PBE+D3 run on Cs2CuCl4 in Pnma finished: bulk modulus = 13 GPa [measured: bulk modulus = 15 GPa]
HSE06+D3 run on gallium phosphide finished: static dielectric constant = 11 [measured: static permittivity = 11.1 (zincblende, 298 K)]
optB86b-vdW run on titanium dibromide in P3̄m1 finished: spin moment of Ti = 1.27 μB
vdW-DF3-opt2 run on paraelectric SbSI in Pnma finished: lattice constant a = 8.512 Å, lattice constant b = 4.083 Å, lattice constant c = 10.179 Å [measured: a = 8.52, b = 4.1, c = 10.13 Å (diffraction, on the paper's own axes)]
PBE run on BaLa₂O₅Zn in I4/mcm finished: lattice constant a = 6.940 Å, lattice constant c = 11.697 Å [measured: a = 6.91, c = 11.598 Å (tetragonal, x-ray powder Rietveld refinement)]
PBEsol run on Ru2Ge3 in P-4c2 finished: volume = 15 Å³/atom [measured: volume = 14.76 Å³/atom (diffraction)]
MS2 run on Y3Sc2Al3O12 in Ia-3d finished: formation energy = -3.5 eV/atom
BLYP run on rhombohedral bismuth telluride in R3̄m (remark: it relaxed far from the starting structure) finished: electronic permittivity = 11.9 [measured: electronic permittivity = 50 (along c)]
HSE06 run on lithiophilite (lithium manganese phosphate) finished: calculated band gap = 5.4 eV
r²SCAN+D3 run on Bi2ZnB2O7 in Pba2 finished: lattice constant a = 10.789 Å, lattice constant b = 10.947 Å, lattice constant c = 4.892 Å [measured: a = 10.823, b = 11.016, c = 4.884 Å (293 K, diffraction, on the paper's own axes)]
PBE0 run on EuKPSe₄ in P2₁/m finished: lattice constant a = 6.966 Å, lattice constant b = 7.069 Å, lattice constant c = 9.215 Å, cell angle β = 107.13 degrees [measured: a = 6.847, b = 6.952, c = 9.044 Å (crystal structure refinement, on the paper's own axes)]
OFR2 run on orthorhombic zinc monoantimonide in Pbca finished: isotropic shear modulus = 34.9 GPa, isotropic Young's modulus = 87.1 GPa, isotropic Poisson's ratio = 0.248, elastic constant C11 = 104 GPa, elastic constant C12 = 34.9 GPa, elastic constant C13 = 34.4 GPa [measured: shear modulus = 30.6 GPa (polycrystal, 295 K, from ultrasonic speeds and density), Young's modulus = 80.6 GPa (single crystal, 300 K, Hill average of ultrasonic elastic constants), Poisson's ratio = 0.253 (single crystal, 300 K, Hill average of ultrasonic elastic constants)]
BLYP run on monoclinic tungsten dioxide finished: calculated band gap = 0.0 eV
BLYP run on pseudowollastonite-type strontium metasilicate finished: volume = 16 Å³/atom [measured: volume = 14.87 Å³/atom (293 K, diffraction)]
HSEsol run on delafossite palladium cobaltate in R3̄m finished: bulk modulus = 256 GPa [measured: bulk modulus = 224 GPa (delafossite, 3rd-order Birch-Murnaghan fit, high-pressure XRD)]
vdW-DF3-opt2 run on F₆GdK₃ in P2₁/c finished: lattice constant a = 6.319 Å, lattice constant b = 6.605 Å, lattice constant c = 10.851 Å, cell angle β = 124.07 degrees [measured: a = 6.376, b = 6.592 Å (single crystal, single-crystal X-ray diffraction, on the paper's own axes)]